First-principles data

Task: estimate the DFT (r2SCAN) result for ε-Bi2O3 [Pccn] (+1.5% biaxial strain in the (100) plane) (remark: doubtful: two programs disagree under PBEsol).
Answer: a 5.029 Å
In experiments on Bi2O3 (Pccn), a = 4.955, b = 12.73, c = 5.585 Å (293 K, diffraction, on the paper's own axes).

Q: What does SevenNet-l3i5 (machine-learned potential) give for the titanium nickel boride TiNi2B2 [I4/mmm] (remark: without LO-TO splitting)?
A: The highest optical phonon frequency at Γ is 873 cm⁻¹.

Task: estimate the GAM result for Cd1 Hg3 Se2 Te2 [Cmm2].
Answer: lowest q = 0 optical phonon frequency ν_opt (minus sign if imaginary) 10.11 cm⁻¹

Q: What does DFT (r2SCAN) give for intermetallic Ta4NbW [C2/m]?
A: The DOS within ~0.4 eV of E_F is 1.108 states/eV per atom, the Γ-point frequency of the computational cell's topmost phonon branch is 209.7 cm⁻¹ and the enthalpy of mixing ΔH_mix from the C2/m end members Ta5W and Nb5W is -6.019 meV/atom.

Task: estimate the hybrid DFT (HSE06) result for full-Heusler Co2MnGa (+1.6% uniaxial strain along [110], other dimensions held).
Answer: theoretical bandgap energy 0.00 eV
Experimentally, unstrained Co2MnGa (L2_1 full Heusler, Fm-3m) has a band gap of 0 eV (metallic, no gap).

Task: estimate the DFT (r2SCAN) result for Al2 As3 Ga2 Sb1 [Cmm2] (remark: without LO-TO splitting).
Answer: highest optical phonon frequency at Γ 366 cm⁻¹

Q: What does DFT (r2SCAN) give for the cesium scandium sulfide CsScS2 [P-3m1]?
A: The average volume per atom is 26.2 A^3/atom.

Q: What does LDA (VWN) give for intermetallic Ni2In3 [P-3m1] (+1.6% uniaxial strain along [11-20])?
A: The DOS within ~0.2 eV of E_F is 0.344 states/eV per atom.